DFT results

WV2C3 (Cm); HSE; DOS within ~0.2 eV of E_F: 0.368 states/eV per atom
ZrSn2S3Se3 (P3m1), +1.5% uniaxial strain along [11-20], other dimensions held; sX-LDA; computed smallest direct gap: 1.685 eV; energy relative to the unstrained structure: 2.105 meV/atom; stress along the uniaxial loading direction (positive for tension): 1.899 GPa
Cd2Al3InO8 (R-3m); r²SCAN; formation energy per atom: -2.4 eV per atom
BaSr3Cu4Sb4 (C2/m); r²SCAN (remark: without LO-TO splitting); ω_max(Γ): 182 1/cm
PtNiCu2 (I4/mmm); r2SCAN+rVV10; DOS within ~0.2 eV of E_F: 1.044 states/eV per atom; intraband plasma frequency ω_p (isotropic average): 6.098 eV; basal-plane Drude plasma energy ħω_p: 6.370 eV; ω_p ∥ c: 5.515 eV; bulk resistivity × MFP, directional mean: 7.146 10⁻¹⁶ Ω m²; resistivity–mean free path product in the basal plane: 6.316 10⁻¹⁶ Ω m²
GaAl4Sb5 (I-4m2); r²SCAN; lowest q = 0 optical phonon frequency ν_opt (minus sign if imaginary): 50.91 1/cm; average lattice thermal conductivity at room temperature: 38.03 W/(m·K); lattice thermal conductivity κ_⊥ (normal to c) at room temperature: 43.34 W/(m·K); directionally averaged lattice thermal conductivity at room temperature without isotope scattering: 38.96 W/(m·K)
cubic Sr2Si (Fm-3m), +1.6% biaxial strain in the (001) plane; HSE; computed smallest direct gap: 0.759 eV
YZrCu (P4/nmm); MACE-MPA-0 (machine-learned potential); elastic stiffness c44: 27.82 GPa; polycrystalline Poisson's ratio ν (Hill average): 0.377; polycrystalline longitudinal sound velocity: 4.063 km s⁻¹; transverse acoustic velocity v_T in polycrystalline form: 1.805 km s⁻¹; Θ_D (elastic): 213.8 K
TaNbPt10 (C2/m); optPBE-vdW; mean atomic volume: 16 Å^3/atom
Ti2AgB2 (Cmmm); r²SCAN; formation energy per atom: -0.6 eV per atom
InYScAl (F-43m); HSE; bulk modulus B_0: 69 GPa
TaWGeSi3 (P4mm), +1.6% biaxial strain in the (100) plane, other dimensions held; AM05; DOS within ~0.2 eV of E_F: 0.243 states/eV per atom
In3Al2P3As2 (R3m); HISS; computed band gap: 1.9 eV
RbZnLuBr6 (P312); PBEsol+D3(BJ); harmonic average of the effective mass of holes over crystal directions: 1.453 mₑ
Y2HfGa5 (I4mm); vdW-DF3-opt1; computed band gap: 0.0 eV
Sn2Pb9Si (P3m1); HSE; computed band gap: 0.0 eV
Zr2N2O (I4/mmm); DFT-LDA; lowest q = 0 optical phonon frequency ν_opt (minus sign if imaginary): 160.8 1/cm
BaCrNiAs2 (I-4m2), +1.2% biaxial strain in the (100) plane; r2SCAN+rVV10 (remark: doubtful); magnetic moment per atom: 0.4 μB per atom
ScTa2Al4 (I4/mmm); MS-B86bl; DOS within ~0.2 eV of E_F: 0.393 states/eV per atom
CaMg3Se4 (Cm), -1.2% uniaxial strain along [010]; r2SCAN+D3(BJ); mean atomic volume: 28 Å^3/atom
CsIrS2 (P-3m1); DFT-LDA (remark: without LO-TO splitting); ω_max(Γ): 357 1/cm
Mn2FeSi (F-43m); r2SCAN+rVV10 (remark: not the ground state); magnetic moment per atom: 2.0 μB per atom
Ca3Al2As4 (C2/c); GGA-PBEsol (remark: doubtful); orientationally averaged electronic relative permittivity ε_r,∞: 10.16; mean long-wavelength refractive index: 3.188
La3AlS (Pm-3m), on the lattice of La3ScS; r²SCAN (remark: without LO-TO splitting); ω_max(Γ): 334 1/cm
CdZn3S3Se (R3m); DFT-LDA; formation energy per atom: -0.8 eV per atom
RbYS2 (P6_3/mmc), +0.75% biaxial strain in the (10-10) plane; HSE; mean atomic volume: 28 Å^3/atom [lab value: unstrained RbYS2 (R-3m): volume 26.95 Å³/atom (302 K, diffraction)]
BiSb3S6 (Cm); PET-OMAD-S+D3(BJ) (machine-learned potential); formation energy per atom: -0.4 eV per atom
alpha-cadmium diphosphide, +2.4% biaxial strain in the (001) plane; PET-OMat-S (machine-learned potential); energy relative to the unstrained structure: 7.572 meV/atom; mean in-plane stress (negative in compression): 2.041 GPa
Hf3C2 (P-3m1); GGA-PBEsol; mean atomic volume: 15 Å^3/atom
K2CdBr3Cl (Cm); r²SCAN; highest Γ-point phonon frequency of the simulation cell: 217.4 1/cm; energy relative to the composition-weighted average of K2CdBr4 and K2CdCl4 in their C2/m forms: 4.539 meV/atom
PtNi2Zn (I-4m2); HSE; DOS within ~0.2 eV of E_F: 0.270 states/eV per atom; DOS spin polarization near E_F: -28.60 %; maximum local spin moment: 1.113 μB
KNa2Au3SbP (R3m), +1.6% biaxial strain in the (0001) plane, other dimensions held; GGA-PBEsol; energy relative to the unstrained structure: 2.727 meV/atom; mean in-plane stress (negative in compression): 1.076 GPa